Simulation summary

When NiAs-type chromium monoantimonide (P6_3/mmc) is calculated with PET-OMat-S (machine-learned potential), the average volume per atom is 21 Å^3/atom. Experiment gives it a volume of 19.88 Å³/atom (diffraction).
We ran DFT (LDA) on ordered Ga0.5Al0.5Sb (P3m1) and found that its theoretical largest spacing between adjacent energy levels near the Fermi level is 0.299 eV and its theoretical energy gap between occupied and unoccupied states is 0.299 eV.
We ran PBE+D3(BJ) on a 2D form of BiSbTe3 (C2/m) (1L) and found that its average electron effective mass is 0.10 m₀.
When antifluorite disodium selenide(110) surface (19.3-Å-thick slab) is calculated with PET-OMAD-S (machine-learned potential), the E_surf is 0.4 J m⁻².
We ran optB86b-vdW on neutral C in an interstitial position in Zr2TiN3 (P2/m) (24-atom supercell, elemental reference states) (remark: doubtful: it includes the strain energy of another functional's geometry) and found that its energy of formation is 3.5 eV.
When thortveitite-type indium pyrosilicate(110) surface (10.4-Å-thick slab) is calculated with SevenNet-l3i5 (machine-learned potential), the E_surf is 0.8 J m⁻².
We ran PET-OMat-S (machine-learned potential) on CoCuAl2 (Pmn21) and found that its average volume per atom is 13 Å^3/atom.
When a (100) slab of LaTaO4 (lanthanum orthotantalate) (I-4m2) (6.0-Å-thick slab) is calculated with DFT-r2SCAN, the theoretical minimum vertical band gap is 2.708 eV.
When Ti substituting for In in ordered In0.25Ga0.5Al0.25As (P-4m2) (on 1 of 4 sublattice sites) is calculated with DFT-r2SCAN, the net spin magnetisation per cell is 1 μB and the largest on-site spin moment is 0.784 μB.
We ran PBE+D3(BJ) on orthorhombic zinc silicon nitride(100) surface (10.5-Å-thick slab) and found that its ionisation energy is 5.5 eV.
When ordered In0.25Ga0.75As0.75Sb0.25 (Cm) is calculated with PET-OMAD-S (machine-learned potential), the VRH shear modulus G is 30.12 GPa and the Young's modulus (Voigt–Reuss–Hill average) is 76.46 GPa.
We ran DFT-PBE on Sc4AlGaN6 (Cm) (remark: doubtful: it includes the strain energy of another functional's geometry) and found that its mixing enthalpy with respect to Cmc21 Sc2AlN3 and Cmc21 Sc2GaN3 is 2.270 meV atom⁻¹.
We ran optB88-vdW on Sb substituting for S (site 3 of 6) in TaWS3Se (P3m1) (doped with 16.7% antimony) and found that its density of states within about 0.4 eV of the Fermi energy is 0.309 states/eV per atom.
When the (100) surface of GeSiO4 (Cmmm) (12.1 Å film) is calculated with DFT (LDA), the ionisation energy is 8.4 eV.
When a sheet of ZrPCl (P3m1) (1 layer) is calculated with HSE06@PBE (remark: doubtful), the conduction band minimum below the vacuum level is 3.3 eV.
When Fe substituting for Al (next to 8 Al, 2 Nb and 2 Ta) in ordered Ta0.5Nb0.5Al3 (C2/m) (on 1 of 18 sublattice sites) is calculated with SevenNet-l3i5 (machine-learned potential), the energy of substitution is 1.1 eV.
When Th2CoN3 (Immm) is calculated with DFT-PBEsol, the average volume per atom is 14 Å^3/atom.
We ran DFT-PBEsol on Ba2CdAs2(100) surface (Cmc2_1) (6.8-Å-thick slab) and found that its theoretical E_g is 0.7 eV.
When Bi substituting for Te (site 2 of 3) in ordered MoS0.75Se0.5Te0.75 (P3m1) (on 1 of 9 sublattice sites) is calculated with PBE+D3(BJ), the cell length a is 3.291 Å, the unit cell dimension c is 25.79 Å, the mean dopant–neighbour distance over the 3 closest atoms is 2.874 Å and the volumetric strain based on volume per atom is 0.068 %.
We ran PET-OMAD-S (machine-learned potential) on a 2D form of Tl5InI6 and found that its ΔE_f is -0.6 eV/atom.
We ran DFT (LDA) on SnPtS4(110) surface (Imma) (7.6-Å-thick slab) and found that its conduction band minimum below the vacuum level is 5.5 eV.
We ran SevenNet-l3i5 (machine-learned potential) on ordered Mg0.25Cd0.25Zn0.5O(010) surface (Amm2) (11.8-Å-thick slab) and found that its E_surf is 2.1 J m⁻².
We ran PET-OMat-S+D3(BJ) (machine-learned potential) on K8Ag2Au2BiSb3 (Cm) and found that its average volume per atom is 33 Å^3/atom.
When bct elemental tin (I4/mmm) is calculated with DFT-PBE, the density of states within about 0.4 eV of the Fermi energy is 0.549 states/eV per atom, the direction-averaged Drude plasma frequency is 10.86 eV, the in-plane Drude plasma frequency is 10.98 eV, the c-axis Drude plasma frequency is 10.60 eV, the orientation-averaged ρλ product is 6.413 10⁻¹⁶ Ω m² and the product of resistivity and electron mean free path in the ab plane is 6.236 10⁻¹⁶ Ω m².
We ran DFT-PBEsol on Re substituting for Mo (site 1 of 3) in ordered MoS1.5Se0.5 (P-6m2) (on 1 of 12 sublattice sites) and found that its theoretical largest spacing between adjacent energy levels near the Fermi level is 0.216 eV and its theoretical energy gap between occupied and unoccupied states is 0.000 eV. Experiment gives MoS1.5Se0.5 (alloy, P63/mmc) an optical gap of 1.79 eV (1 layer, photoluminescence).
When Li substituting for Zn (site 2 of 5) in MgZn5S3Te3 (Pm) (on 1 of 10 sublattice sites) is calculated with DFT-r2SCAN, the cell length a is 7.115 Å, the unit-cell edge length b is 4.031 Å, the unit cell dimension c is 10.14 Å, the mean dopant–neighbour distance over the 4 closest atoms is 2.554 Å and the volumetric strain based on volume per atom is -0.780 %.
We ran DFT-PBEsol on NbW3 (Cmmm) and found that its ΔE_f is 0.0 eV/atom.
We ran HSE03 on Nb substituting for Sn in Ba2ZrSnO6 (Fm-3m) (1 in 4) and found that its theoretical largest spacing between adjacent energy levels near the Fermi level is 4.105 eV, its theoretical energy gap between occupied and unoccupied states is 0.000 eV, its net spin magnetisation per cell is 1 μB and its largest on-site spin moment is 0.373 μB. Experiment gives undoped BaZr0.5Sn0.5O3 (alloy, Pm-3m) a band gap of 4.2 eV (UV-vis diffuse reflectance at room temperature).
We ran DFT-r2SCAN on GaAlO3 (R32) and found that its B_0 is 246 GPa.
We ran DFT-PBE on the (110) surface of rock-salt PbSe (Fm-3m) (8.8 Å film) and found that its mean nearest-neighbour distance is 2.876 Å, its height difference between the highest and lowest nuclei in the film is 6.491 Å and its shortest interatomic contact is 2.870 Å.
When monoclinic tricobalt tetraselenide(001) surface (5.3-Å-thick slab) is calculated with DFT (LDA), the vacuum work function is 5.0 eV.
We ran DFT-PBEsol on Te substituting for P (site 1 of 4) in InGa3P4 (R3m) (1 in 16) and found that its cell length a is 3.954 Å, its unit cell dimension c is 38.95 Å, its mean dopant–neighbour distance over the 4 closest atoms is 2.736 Å and its volumetric strain based on volume per atom is 2.836 %.